DFT results

| Compound | Space group | Case | Theory | Remark | Volume per atom [Å³/atom] | experimental value |
|---|---|---|---|---|---|---|
| Li2S | Pnma | - | DFT-PBEsol | - | 14.0 | Li2S (Fm-3m): volume 15.62 Å³/atom (diffraction) |
| Lu3S4Sc | Pm-3m | - | DFT-PBE | - | 19.1 | - |
| Ba2O6SnZr | Fm-3m | - | SevenNet-0 (machine-learned potential) | - | 15.0 | - |
| Ni2O8P2Zn | Fddd | - | PBE+U | - | 11.4 | - |
| zinc-blende GeSn | - | +1.5% biaxial strain parallel to (001) | DFT (LDA) | - | 27.7 | - |
| AlO4Ta | P-4m2 | - | DFT-PBEsol | - | 9.7 | AlO4Ta (C2/m): volume 11.73 Å³/atom (diffraction) |
| CoPdMn | I4mm | - | MACE-MPA-0 (machine-learned potential) | not the ground state; doubtful: it relaxed to a cell whose proportions differ from the given one's by over 8% | 13.4 | - |
| HgCd2S2Se | P3m1 | -0.8% biaxial strain in the (0001) plane | DFT-PBEsol | - | 25.8 | - |
| Cd4MgO8Zn3 | Pm | - | SevenNet-0 (machine-learned potential) | - | 14.5 | - |
| GeO4Si | Cmmm | under uniaxial strain of -2.4% in the [100] direction | DFT-PBEsol | - | 8.5 | - |
| Ca2HfO6Zr | Fm-3m | - | SevenNet-0 (machine-learned potential) | - | 14.1 | - |
| Ta2NiS5 | Cmcm | +1% biaxial strain in the (010) plane | PET-OMAD-S+D3(BJ) (machine-learned potential) | - | 17.9 | - |
| Al3As2Ga3PSb3 | P31m | P31m ordering, 67% unlike pairs | PET-OMat-S+D3(BJ) (machine-learned potential) | - | 25.2 | - |
| Mg10PbZn | P-62m | +1.5% biaxial strain parallel to (0001) | DFT-PBEsol | - | 22.5 | - |
| N6Nb5Ta | Pmm2 | -1% biaxial strain parallel to (100) | DFT-PBEsol | - | 10.5 | - |
| GeIn2O7Si | Cm | - | SevenNet-0 (machine-learned potential) | - | 12.9 | - |
| S4Te4TiW3 | Pm | - | PBE+D3(BJ) | - | 21.3 | - |
| GdIn8Se6Tl | I4/m | - | PBE+U | - | 29.6 | - |
| B2 MnPd | - | - | DFT-r2SCAN | not the ground state | 15.0 | volume 15.63 Å³/atom (diffraction) |
| LaO4P | P6222 | - | PET-OMat-S (machine-learned potential) | - | 16.5 | LaO4P (P21/c): volume 12.66 Å³/atom (diffraction) |
| CuF4P | Cmmm | under an applied pressure of 8 GPa | DFT-PBEsol | - | 11.6 | - |
| GeNi2Si | P21 | - | MACE-MPA-0 (machine-learned potential) | - | 12.1 | - |
| Co4CuNi3 | Pmmm | - | EAM (force field) | - | 11.1 | - |
| GeO2 | C2/c | - | DFT-PBEsol | - | 15.7 | GeO2 (P42/mnm): volume 9.22 Å³/atom (diffraction) |